Simulation summary

AgBaP in #194 | r2SCAN | density: 5.84 g/cm³ | energy above competing phases: -64 meV/atom | cohesive energy: 3.65 eV/atom
Ni5O8 in #166 | r²SCAN+U | largest atomic moment: 1.67 μB | magnetisation: 0.00 T | lead of parallel spins over the best other order: -106 meV per magnetic atom
alpha-bismuth tetratitanate | HSE06 | calculated band gap: 3.60 eV [experimental value: optical gap 3.24 eV (monoclinic, powder, UV-Vis diffuse reflectance)]
Ir3Ni5 in #65 | r2SCAN | bulk modulus: 260 GPa
monoclinic WO3 in P21/c | r²SCAN+rVV10 | volume: 12.8 Å³/atom [experimental value: volume 13.24 Å³/atom (diffraction)]
BeGeP2 in I-42d | a calculation of effective masses (r²SCAN on HSE06's structure, without spin-orbit coupling) | distance from the holes' edge to the other spin's: 0.00 eV
SnZrF6 in #13, element: Sn | r2SCAN | range of the isomer shifts of ¹¹⁹Sn's sites: 0.00 mm/s | quadrupole splitting of ¹¹⁹Sn: 1.01 mm/s
GaZrHf2N in #63 | r2SCAN | density: 10.67 g/cm³ | energy above competing phases: 5 meV/atom | cohesive energy: 6.39 eV/atom | states at Fermi level: 0.48 per eV per atom
V6NbBiSr4O22 in #1 | HSE06 | calculated least direct gap: 1.10 eV
ordered In0.25Ga1.75O3 in #2 | r²SCAN for the defects, against the other code's G0W0 band edges | p-type doping limit above G0W0's valence-band top: 1.53 eV
BaSm2Mo4O16 in C2/c, (001) surface | DD-RSH-CAM, as a correction to r²SCAN (remark: 4f levels left out) | ionisation energy by DD-RSH-CAM: 8.28 eV | electron affinity by DD-RSH-CAM: 1.66 eV
Nb8Ti8TlSb7O48 in #1 | r2SCAN | calculated band gap: 1.28 eV